Simulation summary

TaMn₂ Laves phase | LAK (remark: doubtful: it includes the strain energy of another functional's geometry) | formation energy per atom: 0.3 eV atom⁻¹; vs measured: formation enthalpy -0.1503 eV/atom (C14 Laves, MgZn2-type, high-temperature direct synthesis calorimetry)
InAlTe₂ (R-3m) | PBE | formation energy per atom: -0.3 eV atom⁻¹
Si₄C₃Ge (R3m) | LDA | formation energy per atom: 0.1 eV atom⁻¹
MnGaSe₂Cl (P2/m) | PBEsol (remark: not the ground state) | formation energy per atom: -0.3 eV atom⁻¹
Ti₄Co₇Ge₆ (Im-3m) | r2SCAN | formation energy per atom: -0.4 eV atom⁻¹
AgInCl₄ (C2/m) | PBE+D3 | formation energy per atom: -1.0 eV atom⁻¹
HgSnSe₂ (R-3m) | MACE-MPA-0 (machine-learned potential) | formation energy per atom: -0.3 eV atom⁻¹
tetragonal WO₃ (P4/ncc) | r2SCAN (remark: doubtful: it includes the strain energy of another functional's geometry) | formation energy per atom: -2.3 eV atom⁻¹; vs measured: WO3 (P21/c): formation enthalpy -842.9 kJ/mol
InPO₃ (R3m) | rev-vdW-DF2 | formation energy per atom: -1.7 eV atom⁻¹
Sn₂ZnF₆ (Immm) | PBEsol | formation energy per atom: -2.2 eV atom⁻¹
B2 CoAl (Pm-3m) | revTPSS | formation energy per atom: -0.6 eV atom⁻¹; vs measured: formation enthalpy -110 kJ/mol
Zr₆VTe₂ (P-62m) | PBEsol | formation energy per atom: -0.5 eV atom⁻¹